DFT results

Task: estimate the DFT (PBEsol) result for Sc3InAl2N6 (Cm) (remark: doubtful: it relaxed to a cell whose proportions differ from the given one's by over 8%).
Answer: theoretical bandgap energy 2.03 eV

Q: What does PET-OMAD-S (machine-learned potential) give for the (100) surface of SrAg2Te2 (I4/mmm) (4.2 Å film)?
A: The E_surf is 0.41 J/m2.

Task: estimate the HSE06+D3 result for a nanosheet of PtSe₂Br₂ (No. 12) (2 layers).
Answer: ⟨d_NN⟩ 2.428 Å, z_max − z_min of the atomic positions 11.90 Å and average interlayer spacing 7.238 Å

Task: estimate the HSE06 hybrid DFT result for PdNi₂Ag₃In₉ (No. 156).
Answer: D(E) averaged from about 0.4 eV below to about 0.4 eV above E_F 0.240 states/eV per atom

Task: estimate the HSEsol+SOC result for Zr₃GaO (No. 63).
Answer: D(E) averaged from about 0.4 eV below to about 0.4 eV above E_F 0.413 states/eV per atom

Q: What does DFT (PBEsol) give for MgCu₂SiS₄ (No. 121)?
A: The electron band mass is 0.23 mₑ.

Q: What does r2SCAN meta-GGA give for a neutral zirconium vacancy (VZr) (site 1 of 3) in Zr₂S₃ (No. 12) (30-atom cell)?
A: The D(E) averaged from about 0.4 eV below to about 0.4 eV above E_F is 0.360 states/eV per atom.

Q: What does DFT (PBEsol) give for bismuth at the magnesium position (BiMg) in monoclinic MgWO₄ (1 in 4)?
A: The theoretical widest gap in the density of states around E_F is 2.332 eV and the theoretical energy of the lowest unoccupied state relative to the highest occupied state is 0.000 eV.
When MgWO4 (P2/c) is measured, the optical gap is 4.17 eV (at an unstated temperature, by ultraviolet–visible spectroscopy, on a sample made by solid-state reaction).

Task: estimate the r2SCAN meta-GGA result for a (112̄0)-oriented surface of AuSn₂Bi (No. 166) (8.5 Å film) (remark: doubtful).
Answer: D(E) averaged from about 0.2 eV below to about 0.2 eV above E_F 0.475 states/eV per atom

Task: estimate the HSE06 hybrid DFT result for a (112̄0)-oriented surface of YScCSe (No. 160) (3.6 Å film).
Answer: IP 4.17 eV

Q: What does r2SCAN meta-GGA give for a (112̄0)-oriented surface of CdSnS₂ (No. 186) (6.0 Å film)?
A: The conduction band minimum below the vacuum level is 3.25 eV.

Task: estimate the PET-OMat-S (machine-learned potential) result for RhNbSe₂Te₂ (No. 6) (remark: doubtful: it includes the strain energy of another functional's geometry).
Answer: E_form -0.53 eV/atom

Task: estimate the DFT (PBEsol) result for Cu7Al6 (R-3m).
Answer: volume per atom 13.2 Å3/atom

Q: What does DFT (PBEsol) give for a neutral Ru vacancy in ScZrRuAg (P4mm) (32-atom cell, from the pure elements)?
A: The E_form is 1.95 eV.

Task: estimate the r2SCAN meta-GGA result for a (100) film of YSc2Sb3 (about 8 Å thick ({110} on the underlying cubic axes)).
Answer: electron work function 4.10 eV

Q: What does HSE06 hybrid DFT give for a (0 1 0)-oriented surface of HfSnGe₂O₈ (No. 65) (9.9 Å film)?
A: The E_surf is 1.31 J/m2.

Task: estimate the r2SCAN meta-GGA result for a neutral Al vacancy in YPd3Al2 (P63/mmc) (36-atom cell).
Answer: D(E) averaged from about 0.4 eV below to about 0.4 eV above E_F 0.421 states/eV per atom

Q: What does DFT (PBEsol) give for a neutral sodium vacancy (VNa) (site 2 of 2) in NaYO₂ (No. 15) (32-atom cell)?
A: The theoretical widest gap in the density of states around E_F is 4.306 eV and the theoretical energy of the lowest unoccupied state relative to the highest occupied state is 0.000 eV.

Task: estimate the DFT (PBEsol) result for scandium at the strontium position (ScSr) (site 1 of 2) in α-SrSiO₃ (No. 15) (1 in 6).
Answer: total magnetization of the cell 0.938 μ_B and largest local magnetic moment (spin contribution) 0.479 μ_B

Q: What does HSE06 hybrid DFT give for Sn3Cl8 (P21/c)?
A: The electron band mass is 2.14 mₑ.

Q: What does DFT (PBEsol) give for the (111) surface of Ca2Rh (Fm-3m) (7.9 Å film)?
A: The E_surf is 0.60 J/m2.

Q: What does MACE-MPA-0 (machine-learned potential) give for Si substituting for Ge in Ba4GeTeI2 (P2/m) (1 in 4)?
A: The substitution energy E_sub is 0.52 eV.

Task: estimate the r2SCAN meta-GGA result for a (1 0 0)-oriented surface of ScNi₂Al₂ (No. 129) (3.8 Å film).
Answer: D(E) averaged from about 0.2 eV below to about 0.2 eV above E_F 0.642 states/eV per atom

Task: estimate the AM05 result for a neutral indium vacancy (VIn) (5-fold site) in BaMgIn₃ (No. 107) (25-atom cell, from the pure elements) (remark: doubtful: it includes the strain energy of another functional's geometry).
Answer: E_form 1.38 eV

Q: What does PET-OMAD-S (machine-learned potential) give for neutral interstitial copper (Cuᵢ) in Pb₂CdSnSe₄ (No. 166) (32-atom cell, from the pure elements)?
A: The E_form is 0.71 eV.

Q: What does DFT (PBEsol) give for Tl₂RuCl₂Br₄ (No. 12)?
A: The theoretical bandgap energy is 0.00 eV.

Task: estimate the HSE06 hybrid DFT result for a neutral nitrogen vacancy (VN) (site 1 of 3) in HfTa₅N₆ (No. 164) (48-atom cell, from the pure elements) (remark: doubtful: it includes the strain energy of another functional's geometry).
Answer: E_form 3.25 eV

Q: What does r2SCAN meta-GGA give for a (1 0 1)-oriented surface of Sc₄ZrNi₅ (No. 123) (6.1 Å film)?
A: The electron work function is 3.77 eV.

Q: What does BEEF-vdW give for nickel at the copper position (NiCu) in Ti₂Ta₂Ru₃Cu (No. 160) (1 in 4)?
A: The D(E) averaged from about 0.4 eV below to about 0.4 eV above E_F is 0.752 states/eV per atom.

Q: What does HSE06 hybrid DFT give for a neutral oxygen vacancy (VO) (site 4 of 5) in Ba₂OsHO₆ (No. 8) (30-atom cell) (remark: not the ground state; doubtful)?
A: The theoretical widest gap in the density of states around E_F is 1.240 eV.

Task: estimate the v2-sregTM result for zinc at the gallium position (ZnGa) in CoGaSn (No. 216) (1 in 8).
Answer: D(E) averaged from about 0.4 eV below to about 0.4 eV above E_F 0.698 states/eV per atom

Q: What does rVV10 give for NbS₂F₂ (No. 2)?
A: The B_0 is 42 GPa.